Computed values

We ran r2SCAN meta-GGA on Ag substituting for Ge in GeSe2 (I-42d) (1 in 10) and found that its theoretical widest gap near the Fermi level is 1.416 eV and its theoretical gap between filled and empty levels is 0.000 eV. Experiment gives undoped GeSe2 (amorphous) an optical gap of 2.18 eV (298 K, Tauc gap).

We ran r2SCAN meta-GGA on chalcopyrite In₀.₅Ga₀.₅Sb and found that its volume is 32 Å³ per atom.

We ran HSE06 hybrid DFT on the (11-20) surface of KLi2AcBi2 (P-3m1) (4.9 Å film) and found that its ionization energy is 3.6 eV.

When a neutral vacant platinum site (Va_Pt) (site 1 of 5) in ScPt₁₂Sn₃ (P4/mmm) (32 atoms per supercell) is calculated with r2SCAN meta-GGA, the density of states within about 0.4 eV of the Fermi level is 0.425 states/eV per atom.

We ran GGA-PBEsol on a (11-20)-oriented LaAlWO₆ surface (P312) (7.6 Å thick layer) and found that its ionization energy is 6.7 eV.

We ran DFT-LDA on PuRu (Pm-3m) (remark: doubtful) and found that its volume is 18 Å³ per atom. In the lab, PuRu (Pm-3m) shows a volume of 19.03 Å³/atom (diffraction).

We ran r2SCAN meta-GGA on Co substituting for Pd in PdIn (Pm-3m) (1 in 16) and found that its density of states within about 0.4 eV of the Fermi level is 0.330 states/eV per atom, its spin polarisation near the Fermi level is -4.72 %, its net spin moment of the cell is 1.475 μB and its largest spin moment on one atom is 1.706 μB.

We ran HSE12 on a (010)-oriented CrIr₅ surface (Cmmm) (11.4 Å thick layer) (remark: doubtful: it includes the strain energy of another functional's geometry) and found that its surface energy is 3.3 J/m².

We ran r2SCAN meta-GGA on a (001) film of NbIr (thickness: approx. 10 Å) (remark: doubtful) and found that its work function is 4.0 eV.

When V₂CrC₂ (Cmc2₁) is calculated with PET-OMat-S (machine-learned potential), the volume is 10 Å³ per atom.

We ran BEEF-vdW on La₆As₃TeSe₂ (P-1) and found that its density of states within about 0.4 eV of the Fermi level is 0.507 states/eV per atom.

When a (11-20)-oriented RbNaHg₂Br₆ surface (R-3) (14.2 Å thick layer) is calculated with r2SCAN meta-GGA (remark: doubtful: the cells may differ in a second way, such as a distortion that only some of them made, so their differences needn't come from the stated change), the ionization energy is 7.1 eV.